DFT results

[HSE06 hybrid DFT] HgSm₂O₄ in C2/m, #12 (remark: 4f moments left out): net moment = 0.00 μB/atom
[the study of a defect (r2SCAN, against HSE06's band edges)] NbSnO₄ in Cm, #8, Ni interstitial defect: defect's formation energy in mid-gap, under the growth that favours it = 1.03 eV, interstitial's formation energy in mid-gap, from its element = 0.94 eV
[r2SCAN meta-GGA] Ac₃P₂S in Immm, #71: net moment = 0.00 μB/atom
[r2SCAN+rVV10] InAsS₄ in I4̄, #82: electrons' least distance to the next band, among the states near their edge = 1.28 eV, electron mass in the lightest direction = 0.69 mₑ, electron mass in the heaviest direction = 1.00 mₑ, distance from the electrons' edge to the other spin's = 0.00 eV, electrons' distance to the next band at their edge = 1.44 eV, holes' least distance to the next band, among the states near their edge = 0.26 eV
[HSE06 hybrid DFT] WO₃ (tungstic oxide) in Pbcm, #57: volume = 13.9 Å³/atom; vs measured: WO3 (P21/c): volume 13.22 Å³/atom (diffraction)
[r2SCAN meta-GGA] GaFe₅ in Cmmm, #65: net moment = 2.19 μB/atom
[r2SCAN+rVV10] spinel Sc₂CdSe₄: volume = 25.3 Å³/atom
[r2SCAN meta-GGA] Ti₁₁La₂₄GeO₆₀ in Pm, #6: density = 5.47 g/cm³, energy above competing phases = 3 meV/atom, cohesive energy = 6.96 eV/atom
[the study of a defect (r2SCAN, against HSE06's band edges)] MgSiO₃ (magnesium metasilicate) in Pbcn, #60, Ca interstitial defect: defect's formation energy in mid-gap, under the growth that favours it = 1.99 eV, interstitial's formation energy in mid-gap, from its element = -1.03 eV
[HSE06 hybrid DFT] In₂MgGeN₄ in Pc, #7: computed least direct gap = 2.12 eV
[r2SCAN meta-GGA] zircon-type yttrium orthoarsenate: density = 4.81 g/cm³, cohesive energy = 5.68 eV/atom; vs measured: density 4.866 g/cm³ (chernovite, single crystal, calculated from X-ray cell)
[HSEsol] SnMg₃Tl₂₄Cl₃₂ in Pm3̄m, #221: volume = 33.2 Å³/atom
[DFT-LDA] CaB4 in P4/mbm, (111) surface: work function = 3.69 eV
[r2SCAN meta-GGA] ScGeO3 in P-31m: energy of formation = -2.68 eV/atom
[r2SCAN+rVV10, against HSE06's band edges] CdI2-type silicon(IV) sulfide, Cu interstitial defect: defect's deepest level, from the nearer band edge = 0.31 eV
[r2SCAN+rVV10] olivine-type Mn₂SiS₄ in Pnma, #62: energy of formation = -0.98 eV/atom
[r2SCAN meta-GGA] K₃PS₄ (potassium tetrathiophosphate) in Pnma, #62: energy of formation = -1.19 eV/atom
[G0W0 from r2SCAN] rhombohedral alite (C3S): computed band gap by G0W0 = 5.70 eV
[GGA-PBEsol] layered perovskite SRO214: bulk modulus = 152 GPa
[r2SCAN meta-GGA] MgBeSn2P4 in I-4: energy of formation = -0.33 eV/atom
[r2SCAN+U] double perovskite barium manganese tungstate, (111) surface plane: surface energy = 1.05 J/m2
[r2SCAN+rVV10] BiAg₂KS₃ in P1̄, #2: net moment = 0.00 μB/atom
[r2SCAN meta-GGA] Ti3P-type Nb₃Si in P4₂/n, #86, He interstitial defect: binding energy of one added He atom = -3.33 eV, volume that one added He atom takes up = 5.1 Å³, change of the cell's net moment with one He atom added = 0.00 μB
[r2SCAN meta-GGA] TiZr₂N₂ in C2/m, #12: computed band gap = 0.00 eV
[r2SCAN meta-GGA] Ni8ZnSi2 in Immm, (110) surface, no spin: surface energy = 2.24 J/m2
[r2SCAN meta-GGA] Cd₃Co₂Tm₄ in P2/m, #10 (remark: 4f moments left out; the magnetic order is undecided): largest atomic moment = 1.23 μB, magnetisation = 0.08 T, size of the spin polarisation at Fermi level = 3 %, lead of parallel spins over the best other order = 4 meV per magnetic atom
[RPBE] FeCo4Ni7 in P-1, (001) surface, slab: large: adsorption energy of CO by RPBE = -1.42 eV
[r2SCAN+rVV10] HgCdS2 in P-4m2: binding energy of a hydrogen-like donor = 5.0 meV, orbital radius of a hydrogen-like donor = 96.6 Å, static permittivity that screens a point charge = 14.9
[r2SCAN meta-GGA] Ta₄Ca₅O₁₅ in P3̄c1, #165: bulk modulus = 154 GPa
[r2SCAN+rVV10] Tl₂MgC₂O₆ in R3̄m, #166: density = 6.20 g/cm³, energy above competing phases = 9 meV/atom, cohesive energy = 5.24 eV/atom
[r2SCAN meta-GGA] NbTi₅C₃ in C2/m, #12: density = 5.09 g/cm³, energy above competing phases = 63 meV/atom, cohesive energy = 6.54 eV/atom, states at Fermi level = 0.75 per eV per atom
[r2SCAN+rVV10] zinc orthosilicate-III in Pnma, #62: electrons' distance to the next band at their edge = 2.17 eV, holes' least distance to the next band, among the states near their edge = 0.09 eV, hole mass in the lightest direction = 1.16 mₑ, hole mass in the heaviest direction = 5.06 mₑ, distance from the holes' edge to the other spin's = 0.00 eV, holes' distance to the next band at their edge = 0.15 eV